Simulation summary

When Bi$_{2}$SbS$_{3}$ (space group P3m1, trigonal) is calculated with LDA, the bulk modulus B$_{0}$ is 49 GPa.

We ran rev-vdW-DF2 on CuSbH$_{4}$ (space group Cmmm, orthorhombic) and found that its total density of states (TDOS) at E$_{F}$ is 0.200 states/eV per atom.

We ran LDA on W$_{2}$MnFe (space group P4/mmm, tetragonal) (using the V$_{2}$MnFe cell parameters) and found that its magnetic moment is 0.42 μB/atom.

We ran LDA on Zr$_{2}$NCl (space group P$\bar{6}$m2, hexagonal) (biaxial ε$_{∥}$ = +1.2%, (0001) plane) and found that its theoretical E$_{gap}$ is 0.00 eV.

We ran HSE06@PBE on beta-MgCl$_{2}$ (space group P$\bar{3}$m1, trigonal) (biaxial ε$_{∥}$ = +1%, (0001) plane) and found that its theoretical smallest valence-to-conduction band gap at the same k-point is 6.787 eV. As measured, unstrained MgCl2 (R-3m) has a band gap of 9.2 eV.

When FeSi (space group C2/m, monoclinic) is calculated with revPBE (remark: doubtful: it includes the strain energy of another functional's geometry), the relative energy vs. the P213 polymorph is 159.4 meV atom⁻¹.

We ran PBE on ScPO$_{4}$ (space group I$\bar{4}$, tetragonal) (biaxial ε$_{∥}$ = +1.6%, (001) plane) and found that its theoretical smallest valence-to-conduction band gap at the same k-point is 5.066 eV.

When Na2FeO3 (space group Cmc21) (+1% biaxial strain in the (001) plane, other dimensions held) is calculated with SevenNet-0 (machine-learned potential), the ΔE vs. the undeformed cell is 0.999 meV atom⁻¹ and the half-trace of the in-plane stress tensor (compression negative) is 1.066 GPa.

When Pb$_{2}$ZrTiO$_{6}$ (space group I4/m, tetragonal) (biaxial ε$_{∥}$ = -1.2%, (001) plane) is calculated with PBEsol, the cell parameter a is 5.584 angstrom, the c is 8.195 angstrom, the mass per unit volume is 8.441 g/cm³, the mean NN distance is 2.099 angstrom, the shortest Pb–neighbor distance in the first coordination shell is 2.608 angstrom and the distance from Pb to its farthest first-shell neighbor is 3.107 angstrom.

We ran r2SCAN on TiNi4Al (space group F-43m) (-0.8% biaxial strain in the (001) plane) and found that its theoretical E$_{gap}$ is 0.00 eV.

When MoP (space group P6$_{3}$/mmc, hexagonal) (P63mc before relaxation) is calculated with PBEsol, the DOS within ~0.4 eV of E$_{F}$ is 0.425 states/eV per atom and the relative energy vs. the P63/mmc polymorph is 32.23 meV atom⁻¹.

We ran B3LYP on anatase (TiO$_{2}$) and found that its theoretical smallest valence-to-conduction band gap at the same k-point is 4.256 eV. In the lab, it shows a smallest direct gap of 3.98 eV (anatase, experiment quoted from earlier work).